Calculated properties

| formula | symmetry | system | functional | remark | result | lab value |
|---|---|---|---|---|---|---|
| Bi$_{3}$AsSe$_{6}$ | R3m | - | r2SCAN+D3(BJ) | - | electron effective mass 0.22 electron masses | - |
| Al$_{4}$Ta | I4/m | - | r2SCAN+SOC | - | volume 16 Å³ per atom | - |
| Zn$_{2}$Cd$_{2}$LaBa | P-3m1 | - | BLYP | - | density of states within about 0.2 eV of the Fermi level 0.928 states/eV per atom | - |
| Ni$_{2}$Pd$_{2}$GeSi | P4mm | - | MACE-MPA-0 (machine-learned potential) | - | formation energy -0.5 eV per atom | - |
| InRh$_{2}$Mg | Fm-3m | - | HSE06 | without LO-TO splitting | highest zone-center phonon 284 cm⁻¹ | - |
| hexagonal boron nitride | - | +0.5% [11-20] uniaxial strain | r2SCAN+rVV10 | without LO-TO splitting | highest zone-center phonon 1356 cm⁻¹ | unstrained BN (hexagonal layered (h-BN), P63/mmc): highest zone-centre phonon 1365 cm⁻¹ (powder, Raman spectroscopy) |
| RbPtF6 | R-3 | on the lattice of KPtF6 | PBEsol | - | calculated band gap 0.0 eV | - |
| Fe$_{10}$TiHf | C2/m | - | PBEsol | doubtful: it relaxed to a cell whose proportions differ from the given one's by over 8% | density of states within about 0.4 eV of the Fermi level 0.747 states/eV per atom; spin polarisation near the Fermi level 2.61 %; shear modulus (Hill average) 83.77 GPa; Young's modulus (Hill average) 220.9 GPa; highest zone-centre vibration of the computed cell 314.2 cm⁻¹; largest spin moment on one atom 2.212 μB | - |
| L12 Ni$_{3}$Mn | - | +1.6% equibiaxial strain in (001) | MEAM (force field) | without LO-TO splitting | highest zone-center phonon 317 cm⁻¹ | - |
| GaTlSSe | P6$_{3}$mc | +3.6% equibiaxial strain in (0001), other strain components zero | rVV10 | without LO-TO splitting | highest zone-center phonon 233 cm⁻¹ | - |
| Bi$_{3}$Eu$_{2}$ | Immm | - | PET-OMat-S (machine-learned potential) | without LO-TO splitting | highest zone-center phonon 106 cm⁻¹ | - |
| Cu$_{4}$SO$_{3}$ | I-42m | - | r2SCAN | - | formation energy -0.5 eV per atom | - |